Calculated properties

With HSE06@PBE, we obtain for Si2N2O in Cmc2_1 a calculated electronic band gap of 6.50 eV.
Calculations on LiInPCl in R3m with CHGNet 0.3.0+D3(BJ) (machine-learned potential) yield a volume of 20.7 Å^3/atom.
Calculations on TlInS2-II in R-3m (+4.5% shear strain between [0001] and [11-20]) with DFT-PBEsol yield a calculated electronic band gap of 0.31 eV. Experimentally, unstrained TlInS2 (layered, C2/c) has a band gap of 2.28 eV (fundamental absorption edge).
With DFT-r2SCAN, we obtain for Mo2CoNiSi2 in R-3m a D(E) averaged from about 0.2 eV below to about 0.2 eV above EF of 0.599 states/eV per atom.
With DFT-r2SCAN, we obtain for NaCd2 in P6_3/mmc (at 6 GPa) a volume of 20.1 Å^3/atom.
Calculations on gamma-P3N5 in Imm2 with PET-OMat-S+D3(BJ) (machine-learned potential) yield a volume of 9.2 Å^3/atom. Experimentally, it has a volume of 9.25 Å³/atom (diffraction).
Calculations on α-LiSiNO (-2.4% strain applied along the [010] axis) with vdW-DF-C09 yield a calculated direct band gap of 5.736 eV.
With DFT-r2SCAN, we obtain for AlLaSc2O6 in R3 (remark: doubtful) an orientationally averaged effective hole mass (harmonic average) of 2.051 m0.
With DFT (LDA), we obtain for Ga2Zn2Se5 in P-3m1 a formation energy per atom of -0.46 eV/atom.
With DFT-r2SCAN, we obtain for a sheet of Sb2SeTe2 (strained +1.5% along both in-plane axes) (remark: doubtful) an ionization energy of 5.72 eV.
Calculations on Al2SeS in P-6m2 (+2.25% biaxial strain in the (0001) plane) with PBE+D3(BJ) yield a static dielectric constant ε0 of 8.4.
With DFT-r2SCAN, we obtain for TiVHfN3 in P3m1 a D(E) averaged from about 0.4 eV below to about 0.4 eV above EF of 0.490 states/eV per atom.
With DFT (LDA), we obtain for VNb3O8 in Cmmm (remark: not the ground state) a net magnetic moment μ of 0.25 Bohr magnetons per atom.
With MACE-MPA-0 (machine-learned potential), we obtain for In2SrP2 in P6_3/mmc a volume of 26.9 Å^3/atom. Measurements on it find a volume of 25.86 Å³/atom (90 K, diffraction).
With HSEsol, we obtain for ordered ZnTe0.25Se0.75 in R3m a calculated direct band gap of 1.431 eV.
With HSE06@PBE, we obtain for Sn5ZnO6 in Pm a calculated direct band gap of 2.293 eV.
With DFT-PBE, we obtain for MoWGeSi3 in Amm2 (+2% strain applied along the [100] axis) an a-axis length of 4.696 angstrom, a b of 4.591 angstrom, a length of lattice vector c of 7.945 angstrom, a density ρ of 8.467 g cm⁻³, a mean nearest-neighbour (NN) spacing of 2.616 angstrom and a shortest Mo nearest-neighbour distance of 2.643 angstrom.
With DFT-r2SCAN, we obtain for GeBi2Sb2S7 in P3m1 (remark: doubtful: it includes the strain energy of another functional's geometry) a formation energy per atom of -0.29 eV/atom.
Calculations on WMoSiN in Pmm2 (+2% uniaxial strain along [010]) with DFT-PBE yield a longest Mo–X distance (X = first-shell neighbor) of 2.191 angstrom and an average lateral strain of -0.525 %.
With DFT-r2SCAN, we obtain for In3AlB2N6 in P31m (remark: doubtful: it includes the strain energy of another functional's geometry) a formation energy per atom of -0.22 eV/atom.
Calculations on a sheet of FeRuBr6 (strained -0.8% along both in-plane axes) with DFT-HSE06 (remark: doubtful) yield a calculated electronic band gap of 0.00 eV.
With DFT-r2SCAN, we obtain for Bi2LaLi in P4/nmm (+1.5% strain applied along the [110] axis) a volume of 28.8 Å^3/atom.
Calculations on SnGeSSe in Pm (-1.5% biaxial strain parallel to (001)) with rVV10 yield a volume of 25.1 Å^3/atom.
Calculations on Pb3P2As4I4 in P3m1 with DFT-PBE (remark: doubtful: the average over energy may be far from the value at the Fermi level itself, and can even change the other way) yield a D(E) averaged from about 0.4 eV below to about 0.4 eV above EF of 0.610 states/eV per atom.
With HSE06@PBE, we obtain for gamma-InSe in R3m (-3% uniaxial strain along [0001]) (remark: doubtful: a single step from semilocal orbitals may not be sound here) a calculated electronic band gap of 0.40 eV. Measurements on unstrained InSe (rhombohedral, R3m) find a band gap of 1.32 eV (indirect).
Calculations on TaSiC2 in P6_3mc with rSCAN (remark: doubtful: it includes the strain energy of another functional's geometry) yield a formation energy per atom of -0.11 eV/atom.
With PBE+U, we obtain for CoEuGe in Pnma a maximum spin magnetic moment on a single atom of 6.720 Bohr magnetons.
Calculations on O3-ScNaO2 (+3% biaxial strain parallel to (0001)) with DFT-PBEsol yield an a-axis length of 3.245 angstrom, a length of lattice vector c of 16.00 angstrom, a density ρ of 3.412 g cm⁻³, a mean nearest-neighbour (NN) spacing of 2.234 angstrom, a shortest Sc nearest-neighbour distance of 2.158 angstrom and a longest Sc–X distance (X = first-shell neighbor) of 2.158 angstrom. When unstrained ScNaO2 (R-3m) is measured, a = 3.166, c = 16.27 Å (diffraction).
With GW (G0W0@PBEsol), we obtain for MoWS2Te2 in Cm ((100) plane strained biaxially by +1.5%, remaining dimensions unchanged) a calculated direct band gap of 1.346 eV.
With rev-vdW-DF2, we obtain for GeSn2C3 in P3m1 (at 6 GPa) an a-axis length of 2.993 angstrom, a length of lattice vector c of 11.04 angstrom, a density ρ of 6.711 g cm⁻³, a mean nearest-neighbour (NN) spacing of 1.967 angstrom, a shortest C nearest-neighbour distance of 1.446 angstrom and a longest C–X distance (X = first-shell neighbor) of 1.806 angstrom.
With DFT-PBEsol, we obtain for TaTiGeSi3 in C2 (at 6 GPa) a volume of 14.0 Å^3/atom.
Calculations on orthorhombic tridymite (SiO2) in C222_1 (-2.4% biaxial strain parallel to (001)) with non-SCC DFTB (tight binding) yield a volume of 13.3 Å^3/atom. Experiment gives unstrained SiO2 (C2221) a volume of 15.08 Å³/atom (diffraction).